DFT results

C1 N1 Ti2 (P4/mmm, no. 123) ((100) biaxial strain, ε = +1.5%) was studied in GFN1-xTB (tight binding), where its energy difference ΔE with respect to the unstrained lattice equals 6.447 meV/atom and its ⟨σ$_∥$⟩ (tension positive) equals 6.473 GPa.
N1 Sn1 (Fm$\bar{3}$m, no. 225) was studied in MACE-MPA-0 (machine-learned potential), where its V/N equals 14.8 A^3/atom.
Within HSEsol, a 2D sheet of Hf2 S8 Sn1 Ti1 (uniaxial strain of +1% in the sheet plane, transverse to the shortest primitive vector) is found to have a computed smallest direct gap of 1.741 eV.
ZnTiCO (R3m) was studied in DFT (PBE) (remark: without LO-TO splitting), where its highest-frequency Γ mode without LO–TO splitting equals 733 1/cm.
WHfS2Se2 (P-6m2) was studied in DFT-LDA, where its V/N equals 20.0 A^3/atom.
Sn3GeSi2N8 (C2) was studied in WC, where its harmonic mean of the directional hole effective masses equals 1.508 m0.
Re1 S2 Ta1 Te2 (P3m1, no. 156) was studied in PBE+D3(BJ), where its ρ equals 9.076 g/cm3, its average nearest-neighbor distance ⟨d$_{NN}$⟩ equals 2.535 angstrom, its length of lattice vector a equals 3.402 angstrom, its c-axis lattice parameter equals 12.53 angstrom and its mean bond length between the Ta site and its 6 nearest neighbours equals 2.619 angstrom.
corundum-type In$_2$O$_3$ (R$\bar{3}$c, no. 167) was studied in DFT (PBE), where its ΔE relative to Ia$\bar{3}$ equals 29.71 meV/atom.
Within Stillinger-Weber (force field), Cd5 S2 Te8 Zn5 (Cm, no. 8) ((100) biaxial strain, ε = +2%) is found to have a V/N of 29.8 A^3/atom.
Within DFT (PBE), B2 PdAl (Pm-3m) (+1% biaxial strain in the (110) plane, other dimensions held) (remark: without LO-TO splitting) is found to have a highest-frequency Γ mode without LO–TO splitting of 218 1/cm.
Se1 Y1 (Fm$\bar{3}$m, no. 225) (with the lattice vectors of YS) was studied in DFT-LDA, where its Fermi-level density of states equals 0.414 states/eV per atom and its mean Fermi velocity ⟨v$_F$⟩ equals 9.830 10⁵ m/s.
Within DFT (PBEsol), Hf1 O6 Si2 (C222, no. 21) is found to have an average electron effective mass of 0.57 m0.
Al1 N6 Sc5 (P2/m, no. 10) (uniaxial strain ε = -1% along [001]) was studied in DFT (PBEsol), where its V/N equals 10.7 A^3/atom.
Within PW91, Sr2PbTiO6 (P4/mmm) is found to have an enthalpy of formation of -2.44 eV per atom.
Within GLLB-SC, Ca1 O6 Pb1 Ti2 (P4mm, no. 99) is found to have an average electron effective mass of 1.15 m0.
CsCl-type YZn ((111) biaxial strain, ε = -1%) was studied in DFT (PBEsol) (remark: without LO-TO splitting), where its highest-frequency Γ mode without LO–TO splitting equals 153 1/cm.
orthorhombic ZnGeN2 (Pna21) was studied in HSE06@PBE, where its computed energy band gap equals 3.17 eV. Measurements on it find a band gap of 3.4 eV (direct).
As1 Br1 Ca1 Zn1 (R3m, no. 160) was studied in DFT-LDA, where its V/N equals 31.7 A^3/atom.
Al3 In1 N4 (Pm$\bar{3}$m, no. 221) (uniaxial strain ε = -3% along [110]) was studied in PET-OMat-S (machine-learned potential), where its lowest zone-centre optic mode frequency (negative when imaginary) equals -69.94 1/cm.
orthorhombic perovskite BaTiO$_3$ ((001) biaxial strain, ε = -3%) was studied in PET-OMAD-S (machine-learned potential), where its V/N equals 12.2 A^3/atom. When unstrained BaTiO3 (Amm2) is measured, the volume is 12.87 Å³/atom (diffraction).
Within DFT (PBE), S2 Se1 Sn3 (P$\bar{3}$m1, no. 164) (with the lattice vectors of Pb$_3$S$_2$Se) is found to have a computed energy band gap of 0.00 eV.
As2 In3 Sb1 (P3m1, no. 156) was studied in DFT (PBEsol), where its V/N equals 30.3 A^3/atom.
Within DFT (PBEsol), B1 Co1 Pt1 (Fmmm, no. 69) is found to have a V/N of 10.5 A^3/atom.
Ga1 In1 S3 (R32, no. 155) was studied in DFT (PBEsol), where its harmonic mean of the directional hole effective masses equals 0.625 m0.